compound  symmetry  case  method  remark  result  measured
NaScPb2O6  R3  -0.5% biaxial strain in the (10-10) plane  HSE06  -  calculated band gap E_g 2.04 eV  -
rhombohedral KNbO₃  #160  -  r2SCAN  -  mean atomic volume 13.0 Å3/atom  KNbO3 (P4mm): volume = 12.98 Å³/atom (diffraction)
CoNiSn₂  #164  -  LDA  -  mean atomic volume 16.0 Å3/atom  -
AgHg2InSe4  I-42m  -  HSE06  -  mean atomic volume 28.9 Å3/atom  -
Cs₂ZnF₅  #123  ε_biax = +2% in the (001) plane, all other strains zero  MACE-MPA-0 (machine-learned potential)  -  wavenumber of the lowest-lying optical phonon at the Brillouin zone centre (negative if imaginary) -64.87 1/cm  -
NbVPd2  P4/mmm  -  HSE06  doubtful  Fermi-surface average of v_F 5.290 10⁵ m/s  -
Sc6YBiO12  R-3  -  HSE06  without LO-TO splitting  highest Γ-point phonon frequency 640 1/cm  -
Rb2CdF2I2  I4/mmm  -1.5% biaxial strain in the (001) plane  r2SCAN  -  static dielectric constant 6.6  -
NOBrF4  I4cm  at 3 GPa  rVV10  -  wavenumber of the lowest-lying optical phonon at the Brillouin zone centre (negative if imaginary) 75.52 1/cm  -
InGaAl₃Sb₅  #44  -  HSE06  -  CBM effective mass 0.10 m_e  -
MgLaPdAg  #160  -  r2SCAN  -  mean atomic volume 23.0 Å3/atom  -
Sc₂HfInC  #123  -  PBEsol  without LO-TO splitting  highest Γ-point phonon frequency 556 1/cm  -